Simulation summary

PBEsol gives CrB-type GaSc a lowest optical phonon at the zone centre (negative if imaginary) of 106.1 cm⁻¹, an electron-phonon coupling constant λ of 0.335 and an electrons' mean free path at 300 K of 4.526 nm. HSE06 gives Ga₃Co₄Mn (R3̄m) (-1.2% biaxial strain in the (0001) plane) (remark: doubtful: the run may have ended in a false, metastable or unconverged electronic or spin state) a volume of 13 Å³/atom. HSE06 predicts that GaTi₂N (R3̄m) (+0.75% shear strain between [1-100] and [0001]) (remark: without LO-TO splitting) has a top optical phonon of 617 cm-1. r²SCAN predicts that Al₂Ga₃TlP₆ (P3m1) has a calculated band gap of 0.9 eV. HSE06 gives ZrLuY (P3m1) an energy of formation of 0.1 eV/atom. HSE12s gives AlFe₃ (Fm3̄m) (+2% biaxial strain in the (001) plane) (remark: doubtful: the cells may be in different spin or electronic states, so their differences needn't come from the stated change; without LO-TO splitting) a top optical phonon of 345 cm-1. LDA gives Mg₂AuHf (F4̄3m) a density of states within about 0.2 eV of the Fermi level of 0.455 states/eV per atom. PBEsol predicts that Y2TeSeF2 (C2/m) has a calculated band gap of 0.7 eV. GFN1-xTB (tight binding) gives SnGe₃Si₆ (Imm2) (+3% biaxial strain in the (100) plane) a lowest optical phonon at the zone centre (negative if imaginary) of 46.31 cm⁻¹. MACE-MPA-0 (machine-learned potential) gives AgMoHf₂ (P4/mmm) a shear modulus (Hill average) of 53.41 GPa, a Young's modulus (Hill average) of 141.5 GPa, an elastic constant C11 of 209.8 GPa, an elastic constant C12 of 89.31 GPa, an elastic constant C13 of 107.4 GPa and an elastic constant C33 of 182.8 GPa. HSE06 gives Bi₄Ga₄CdO (R3m) an energy of formation of -0.2 eV/atom. r²SCAN gives SiSO (I2₁2₁2₁) a highest zone-centre vibration of the computed cell of 983.6 cm⁻¹. HSE06 predicts that PbSi9 (Imm2) (remark: doubtful) has a calculated smallest direct gap of 0.496 eV. r²SCAN gives SnIrF6 (R-3) (on the lattice of PbIrF6) a density of states within about 0.2 eV of the Fermi level of 0.658 states/eV per atom, a spin polarisation near the Fermi level of -75.68 % and a largest spin moment on one atom of 0.465 μB. r2SCAN+rVV10 predicts that GaInAg₂SSe₃ (P1) has a volume of 25 Å³/atom. HSE06 gives Au₂Pt (P3̄m1) (remark: without LO-TO splitting) a top optical phonon of 141 cm-1. PBEsol predicts that SnCdPbS₃ (P3m1) has a hole mass (harmonic mean over directions) of 0.412 m_e, a shear modulus (Hill average) of 26.56 GPa, a Young's modulus (Hill average) of 70.46 GPa, an elastic constant C11 of 101.7 GPa and an elastic constant C12 of 51.29 GPa. PBEsol gives Ti2SnN (R3m) an energy of formation of -1.2 eV/atom. M06-SX predicts that rock-salt InP (Fm-3m) has a calculated band gap of 0.0 eV. Measurements on InP (phase not stated) find a band gap of 1.35 eV (direct, unstrained). LDA gives VB₂ (R3̄m) (remark: doubtful: it includes the strain energy of another functional's geometry) an energy of formation of -0.7 eV/atom. Experiment gives VB2 (P6/mmm) a formation enthalpy of -203.76 kJ/mol (298 K). PBEsol+D3 gives low cristobalite (SiO₂) a volume of 12 Å³/atom. Experiment gives it a volume of 14.27 Å³/atom (diffraction). BEEF-vdW gives ε-SnCu₃ (Pmmn) (+3% shear strain between [010] and [100]) a density of states within about 0.2 eV of the Fermi level of 0.273 states/eV per atom, an energy relative to the unstrained cell of 2.166 meV/atom and a shear stress of 1.512 GPa. r²SCAN gives ZnCuAu₂ (P4/mmm) an energy of formation of -0.1 eV/atom. PBEsol gives LuGeS (P4/nmm) a volume of 19 Å³/atom. MACE-MPA-0 (machine-learned potential) predicts that TiSi₂Se₆ (P3̄1m) has a bulk modulus of 73 GPa. HSE06 gives beta-Pt₂Si a lowest optical phonon at the zone centre (negative if imaginary) of 43.75 cm⁻¹. PET-OMAD-S (machine-learned potential) gives V₂Ti₄CN₅ (P3m1) a lowest optical phonon at the zone centre (negative if imaginary) of 91.04 cm⁻¹. r²SCAN gives Ga2NAs (P3m1) (+0.5% biaxial strain in the (11-20) plane) a lowest optical phonon at the zone centre (negative if imaginary) of 53.07 cm⁻¹. PBEsol gives Mg₄RbSb₃ (P4/mmm) an elastic constant C13 of 10.09 GPa, an elastic constant C33 of 33.26 GPa, an elastic constant C44 of 5.77 GPa, a Poisson's ratio (Hill average) of 0.280, a longitudinal speed of sound in a polycrystal of 3.235 km/s and a transverse speed of sound in a polycrystal of 1.788 km/s. r²SCAN predicts that Co₂MgCa₂ (Immm) (remark: doubtful: it relaxed to a cell whose proportions differ from the given one's by over 8%) has a net moment of 0.5 μB/atom. HSE06 gives HgCdS₂ (R3m) a calculated band gap of 1.0 eV. rVV10 gives Fe₂Ca₃O₅ (Immm) (remark: doubtful: it includes the strain energy of another functional's geometry) an energy of formation of -2.4 eV/atom.